Benchmark for Sc5Pd4Si6 (Immm)

### Volume
| source | value | notes |
|---|---|---|
| PBE | 16.79 Å³/atom | calculated |
| r²SCAN | 16.6 Å³/atom | calculated |
| r2SCAN+rVV10 | 16.47 Å³/atom | calculated |
| experiment | 16.50 Å³/atom | 293 K, diffraction |